Calculated properties

Task: estimate the optB88-vdW result for W2Mo2P5As3 (space group Cm) (at 6 GPa).
Answer: average DOS within approximately ±0.4 eV of the Fermi level 0.211 states/eV per atom

Q: What does optB88-vdW give for Au7In2Ga2 (space group C2/m) (-1.5% biaxial strain in the (001) plane)?
A: The average DOS within approximately ±0.4 eV of the Fermi level is 0.300 states/eV per atom.

Task: estimate the TM result for Mg2Pd5Ag3Au2 (space group Cm) (at 7.5 GPa).
Answer: average DOS within approximately ±0.4 eV of the Fermi level 0.354 states/eV per atom

Task: estimate the OFR2 result for Li7Mn5O12 (space group P2/m) (-3% biaxial strain in the (100) plane).
Answer: average DOS within approximately ±0.4 eV of the Fermi level 0.222 states/eV per atom, spin polarisation in the vicinity of the Fermi level -99.73 % and maximum spin magnetic moment on a single atom 2.301 μ_B

Q: What does r2SCAN give for Cu2CdGeS2Te2 (space group Ama2)?
A: The average DOS within approximately ±0.4 eV of the Fermi level is 0.104 states/eV per atom and the energy relative to the Fmm2 ordering is 28.59 meV per atom.

Q: What does r2SCAN+rVV10 give for HfZrNb2O8 (space group Cm)?
A: The average DOS within approximately ±0.4 eV of the Fermi level is 0.130 states/eV per atom.

In experiments on Cu4O3 (I41/amd), the ordered moment is 0.46 μB (for Cu, on Cu²⁺, the only magnetic site, by neutron diffraction, on a natural single crystal).
Task: estimate the r2SCAN result for Cu4O3 (space group I41/amd) (+0.75% uniaxial strain along [100]).
Answer: average DOS within approximately ±0.4 eV of the Fermi level 0.176 states/eV per atom, spin polarisation in the vicinity of the Fermi level -7.24 %, maximum spin magnetic moment on a single atom 0.626 μ_B, strain energy 0.288 meV per atom and stress along the uniaxial loading direction (positive for tension) 1.009 GPa

Q: What does MS0 give for CrRh2Sn (space group I4/mmm)?
A: The average DOS within approximately ±0.4 eV of the Fermi level is 0.341 states/eV per atom and the maximum spin magnetic moment on a single atom is 2.901 μ_B.

Q: What does r2SCAN give for Fe4Zr5Si3 (space group C2)?
A: The average DOS within approximately ±0.4 eV of the Fermi level is 0.714 states/eV per atom.

Q: What does HLE17 give for Cu4AlInS6 (space group Cm)?
A: The average DOS within approximately ±0.4 eV of the Fermi level is 0.568 states/eV per atom.

Task: estimate the LDA result for Ba3Tl2O6 (space group I4/mmm) (on the lattice of Ba3In2O6).
Answer: average DOS within approximately ±0.4 eV of the Fermi level 0.070 states/eV per atom

Task: estimate the PBEsol result for Sr2ScFe3O9 (space group P-3m1).
Answer: average DOS within approximately ±0.4 eV of the Fermi level 0.353 states/eV per atom, spin polarisation in the vicinity of the Fermi level -56.64 % and maximum spin magnetic moment on a single atom 2.653 μ_B

Task: estimate the HSE06 result for HfMo2Si3C6 (space group P3m1) (remark: doubtful: the average over energy may be far from the value at the Fermi level itself, and can even change the other way).
Answer: average DOS within approximately ±0.4 eV of the Fermi level 0.224 states/eV per atom

Task: estimate the r2SCAN result for orthorhombic CaVO3 (space group Pnma) (at 4 GPa).
Answer: average DOS within approximately ±0.4 eV of the Fermi level 0.362 states/eV per atom, spin polarisation in the vicinity of the Fermi level 90.11 % and maximum spin magnetic moment on a single atom 1.015 μ_B

Q: What does AM05 give for ZrCoSi (space group Pnma)?
A: The average DOS within approximately ±0.4 eV of the Fermi level is 0.713 states/eV per atom.

Task: estimate the r2SCAN result for HfZrTi6Mn4 (space group I4/mmm) (at 5 GPa) (remark: doubtful: the average over energy may be far from the value at the Fermi level itself, and can even change the other way).
Answer: average DOS within approximately ±0.4 eV of the Fermi level 1.083 states/eV per atom

Q: What does HSE06 give for Ni6AgAuZn4 (space group I4/mmm)?
A: The average DOS within approximately ±0.4 eV of the Fermi level is 0.269 states/eV per atom.

Q: What does LDA give for FeCo9Pd2 (space group P3m1) (on the lattice of FeCo9Ni2)?
A: The average DOS within approximately ±0.4 eV of the Fermi level is 1.276 states/eV per atom, the spin polarisation in the vicinity of the Fermi level is -6.17 % and the maximum spin magnetic moment on a single atom is 1.825 μ_B.

Q: What does r2SCAN give for BaSrHgGe (space group P4/nmm)?
A: The average DOS within approximately ±0.4 eV of the Fermi level is 0.533 states/eV per atom and the energy relative to the F-43m ordering is 85.52 meV per atom.

Task: estimate the r2SCAN result for SrCuF4 (space group Cmcm).
Answer: average DOS within approximately ±0.4 eV of the Fermi level 0.320 states/eV per atom

Q: What does LDA give for WV2MoSe8 (space group Cm) (-2.4% biaxial strain in the (100) plane)?
A: The average DOS within approximately ±0.4 eV of the Fermi level is 0.461 states/eV per atom.

Task: estimate the PBEsol result for HfZr2Pt2NiAl3 (space group Cm).
Answer: average DOS within approximately ±0.4 eV of the Fermi level 0.474 states/eV per atom

Q: What does PBEsol give for AgTiSnS4 (space group Imma)?
A: The average DOS within approximately ±0.4 eV of the Fermi level is 0.324 states/eV per atom.

Q: What does HSE06 give for TiIn3C3 (space group P63/mmc) (remark: doubtful: a missing or small moment may come from starting with too little spin, or none)?
A: The average DOS within approximately ±0.4 eV of the Fermi level is 0.324 states/eV per atom.

Task: estimate the PBEsol result for Rh5Pt (space group P4/mmm) (on the lattice of Rh5Co).
Answer: average DOS within approximately ±0.4 eV of the Fermi level 1.306 states/eV per atom

Q: What does v2-sregTM give for Cd4MnPd5 (space group P4/mmm) (spins ferromagnetic)?
A: The average DOS within approximately ±0.4 eV of the Fermi level is 0.315 states/eV per atom, the spin polarisation in the vicinity of the Fermi level is -9.94 % and the maximum spin magnetic moment on a single atom is 3.879 μ_B.

Q: What does r2SCAN give for CaOsFeO6 (space group P-31m) (on the lattice of BaOsFeO6)?
A: The average DOS within approximately ±0.4 eV of the Fermi level is 0.464 states/eV per atom, the spin polarisation in the vicinity of the Fermi level is -40.52 % and the maximum spin magnetic moment on a single atom is 2.259 μ_B.

Q: What does PBEsol give for ordered Zr0.5Ti0.5B (space group P21/c) (on the lattice of TiVB2)?
A: The average DOS within approximately ±0.4 eV of the Fermi level is 0.513 states/eV per atom.

Q: What does PBEsol give for W2Mo2CrN5 (space group P3m1) (P3m1 order with 4% unlike pairs)?
A: The average DOS within approximately ±0.4 eV of the Fermi level is 0.612 states/eV per atom and the E − E(P3m1 order, 9% unlike pairs) is 8.304 meV per atom.

Q: What does PBEsol give for ZrNbAg6 (space group Amm2)?
A: The average DOS within approximately ±0.4 eV of the Fermi level is 0.610 states/eV per atom.

Q: What does HSE12s give for SrCa7Ni4 (space group P1)?
A: The average DOS within approximately ±0.4 eV of the Fermi level is 0.587 states/eV per atom.

Task: estimate the optPBE-vdW result for SiNi3Ge2 (space group P3m1).
Answer: average DOS within approximately ±0.4 eV of the Fermi level 0.444 states/eV per atom